Computed values

I substituting for Se (site 2 of 7) in W4SSe7 in Pm (1 in 14) was studied in LDA, where its theoretical width of the largest electronic gap close to EF equals 0.668 eV and its theoretical highest occupied to lowest unoccupied eigenvalue gap equals 0.000 eV.

Within GGA-PBEsol, a neutral Hf-on-Zr antisite in ZrHfO₄ in No. 115 (48-atom cell) is found to have a theoretical width of the largest electronic gap close to EF of 4.254 eV and a theoretical highest occupied to lowest unoccupied eigenvalue gap of 4.254 eV.

Experiment gives ZrO2 (P42/nmc) a band gap of 5.8 eV (tetragonal). tetragonal ZrO₂ was studied in HSE06@PBE, where its theoretical width of the largest electronic gap close to EF equals 6.084 eV and its theoretical highest occupied to lowest unoccupied eigenvalue gap equals 6.084 eV.

Experiment gives ZrTiO4 (alloy, Pbcn) a band gap of 3.65 eV (diffuse reflectance at room temperature). Within r2SCAN+rVV10, ZrTiO4 in C2/m is found to have a theoretical width of the largest electronic gap close to EF of 3.781 eV and a theoretical highest occupied to lowest unoccupied eigenvalue gap of 3.781 eV.

Sn₂Ge₃Se₃Te₂ in No. 8 was studied in HSE06@PBE (remark: doubtful: the step to a band edge, which was taken from another method's bands, may not hold here), where its theoretical width of the largest electronic gap close to EF equals 0.284 eV and its theoretical highest occupied to lowest unoccupied eigenvalue gap equals 0.284 eV.

Measurements on undoped CdSe (P63mc) find a band gap of 1.7 eV (300 K). Within r²SCAN, a Sb-for-Se substitution in hexagonal CdSe (5.56% Sb) is found to have a theoretical width of the largest electronic gap close to EF of 0.764 eV and a theoretical highest occupied to lowest unoccupied eigenvalue gap of 0.000 eV.

Experimentally, unstrained WSe2 (2H, P63/mmc) has a band gap of 1.2 eV (bulk, indirect). Within HSE, 2H-WSe₂ in No. 194 (under -0.5% of biaxial strain in the (0001) plane) is found to have a theoretical width of the largest electronic gap close to EF of 1.382 eV and a theoretical highest occupied to lowest unoccupied eigenvalue gap of 1.382 eV.

Measurements on undoped Si (phase not stated) find a band gap of 1.12 eV (indirect, intrinsic). A Ge substitutional (site 2 of 2) in Si-XII (1 in 32) was studied in HSE, where its theoretical width of the largest electronic gap close to EF equals 0.292 eV and its theoretical highest occupied to lowest unoccupied eigenvalue gap equals 0.292 eV.

In experiments on WMoS2Se2 (alloy, P63/mmc), the optical gap is 1.74 eV (nanostructure, UV-Vis absorbance). WMoS2Se2 in P3m1 (under +1.5% of biaxial strain in the (0001) plane) was studied in HSE, where its theoretical width of the largest electronic gap close to EF equals 1.123 eV and its theoretical highest occupied to lowest unoccupied eigenvalue gap equals 1.123 eV.

As measured, undoped SiO2 (quartz, P3121) has a band gap of 9.0 eV (approximate). Within HSE06@PBE, a neutral O vacancy in α-quartz SiO2 in P3121 (27-atom cell) is found to have a theoretical width of the largest electronic gap close to EF of 6.960 eV and a theoretical highest occupied to lowest unoccupied eigenvalue gap of 6.960 eV.

A Zn-for-Al substitution in AlCsO₂ in No. 227 (1 in 8) was studied in MS2, where its theoretical width of the largest electronic gap close to EF equals 4.679 eV and its theoretical highest occupied to lowest unoccupied eigenvalue gap equals 0.000 eV.

Within HSE06@PBE, a neutral Te vacancy (site 2 of 6) in Bi5SbTe9 in Cm (30-atom cell) is found to have a theoretical width of the largest electronic gap close to EF of 0.470 eV and a theoretical highest occupied to lowest unoccupied eigenvalue gap of 0.470 eV.

SnGeSi₂O₈ in No. 6 was studied in PBE+D3(BJ), where its theoretical width of the largest electronic gap close to EF equals 2.115 eV and its theoretical highest occupied to lowest unoccupied eigenvalue gap equals 2.115 eV.

Within HSE, W₂SSe₃ in No. 156 is found to have a theoretical width of the largest electronic gap close to EF of 1.377 eV and a theoretical highest occupied to lowest unoccupied eigenvalue gap of 1.377 eV.

Within GGA-PBEsol, a Ge-for-Sb substitution in Al₄Sb₃As in No. 215 (1 in 12) is found to have a theoretical width of the largest electronic gap close to EF of 0.700 eV and a theoretical highest occupied to lowest unoccupied eigenvalue gap of 0.000 eV.

A neutral O interstitial in SnSiO₄ in No. 7 (24-atom cell) was studied in SCAN, where its theoretical width of the largest electronic gap close to EF equals 2.646 eV and its theoretical highest occupied to lowest unoccupied eigenvalue gap equals 2.646 eV.

A neutral Si vacancy (4-fold site) in Si4N4SO in Cm (30-atom cell) was studied in GGA-PBE (remark: doubtful: the moment doesn't fit the electron count, so bands are partly filled on this k-mesh), where its theoretical width of the largest electronic gap close to EF equals 3.860 eV and its theoretical highest occupied to lowest unoccupied eigenvalue gap equals 0.000 eV.

Experiment gives ZnSe0.5Te0.5 (alloy, F-43m) a band gap of 2.12 eV. Zn₂SeTe in No. 160 was studied in HSE06@PBE, where its theoretical width of the largest electronic gap close to EF equals 1.377 eV and its theoretical highest occupied to lowest unoccupied eigenvalue gap equals 1.377 eV.

A neutral Se vacancy (site 3 of 5) in Cd4Zn2SSe5 in P3m1 (36-atom cell) was studied in WC, where its theoretical width of the largest electronic gap close to EF equals 1.027 eV and its theoretical highest occupied to lowest unoccupied eigenvalue gap equals 1.027 eV.

Within HSE, YLaO₃ in No. 156 (under -1.2% of biaxial strain in the (0001) plane) is found to have a theoretical width of the largest electronic gap close to EF of 5.634 eV and a theoretical highest occupied to lowest unoccupied eigenvalue gap of 5.634 eV.

Within GGA-PBEsol, a Sn-for-As substitution in ilmenite-type LiAsO₃ in No. 148 (1 in 8) is found to have a theoretical width of the largest electronic gap close to EF of 3.477 eV and a theoretical highest occupied to lowest unoccupied eigenvalue gap of 0.000 eV.

Within HSE06@PBE, a neutral Zr interstitial in Zr₃HfO₈ in No. 38 (24-atom cell) is found to have a theoretical width of the largest electronic gap close to EF of 3.208 eV and a theoretical highest occupied to lowest unoccupied eigenvalue gap of 1.573 eV.

A neutral vacant Zn site (site 2 of 5) in Zn₅MgO₆ in No. 8 (36-atom cell) was studied in HSE, where its theoretical width of the largest electronic gap close to EF equals 2.300 eV, its theoretical highest occupied to lowest unoccupied eigenvalue gap equals 0.213 eV, its total spin magnetic moment of the cell equals 2 μ_B and its largest local magnetic moment (spin contribution) equals 0.504 μ_B.

A neutral vacant N site (next to 2 In and 4 Sc) in InScN₂ in No. 123 (32-atom cell) was studied in GGA-PBEsol (remark: doubtful), where its theoretical width of the largest electronic gap close to EF equals 0.225 eV.